DFT results

Task: estimate the HSE06 hybrid DFT result for SnSi4C5 (space group R3m) ((0001) in-plane biaxial strain of +3%, no out-of-plane cell relaxation).
Answer: calculated smallest direct gap 3.518 eV

Task: estimate the DFT-LDA result for a sheet of SnBiSbTe4 (+3% uniaxial strain in its plane, at right angles to a shortest lattice vector).
Answer: calculated smallest direct gap 0.788 eV

Task: estimate the GW (G0W0@PBE) result for VCoSi (space group F-43m).
Answer: calculated smallest direct gap 1.655 eV

Q: What does HSE06 hybrid DFT give for a 2D sheet of HfZrS4?
A: The calculated smallest direct gap is 1.962 eV.

Task: estimate the GGA-PBE result for a 2D sheet of InGaS2.
Answer: calculated smallest direct gap 2.070 eV

Task: estimate the GW (G0W0@PBE) result for InGaN2 (space group P3m1) (+1.2% shear strain between [0001] and [1-100]).
Answer: calculated smallest direct gap 0.950 eV
Experiment gives In0.5Ga0.5N (alloy, wurtzite, P63mc) a band gap of 1.75 eV (film, 295 K, optical absorption).

Task: estimate the HSE06@PBE result for SnCdSSe (space group R3m).
Answer: calculated smallest direct gap 1.675 eV

Task: estimate the HSE06@PBE result for PbZrO2Se (space group P4/mmm) (P = 5 GPa).
Answer: calculated smallest direct gap 1.356 eV

Q: What does GGA-PBE give for Ba2SrTi3O9 (space group Amm2)?
A: The calculated smallest direct gap is 2.320 eV.

Task: estimate the rSCAN result for ZrS3 (space group P21/m).
Answer: calculated smallest direct gap 1.563 eV
When it is measured, the smallest direct gap is 2.57 eV (ZrSe3 type, single crystal, E perpendicular to b, optical absorption).

Task: estimate the HSE06@PBE result for phenacite-type Ge3N4 ((0001) biaxial strain, ε = -0.5%).
Answer: calculated smallest direct gap 3.704 eV

Task: estimate the HSE06@PBE result for cubic NaTaO3 (space group Pm-3m) ((001) biaxial strain, ε = +3%).
Answer: calculated smallest direct gap 4.737 eV
When unstrained NaTaO3 (orthorhombic perovskite, Pnma) is measured, the band gap is 4.0 eV.

Q: What does GGA-PBEsol give for orthorhombic BaTiO3 ((001) biaxial strain, ε = -1.6%)?
A: The calculated smallest direct gap is 2.245 eV.
Measurements on unstrained BaTiO3 (P4mm) find a smallest direct gap of 3.05 eV (298 K, optical absorption).

Task: estimate the GGA-PBE result for Zn2SSe (space group P3m1) ((0001) biaxial strain, ε = -1.5%).
Answer: calculated smallest direct gap 1.382 eV

Q: What does PBE0@PBE give for GaAl3P4 (space group Cc)?
A: The calculated smallest direct gap is 2.917 eV.

Task: estimate the HSE06@PBE result for Ga2SeS (space group P-6m2) (uniaxial strain ε = +2% along [1-100]).
Answer: calculated smallest direct gap 1.611 eV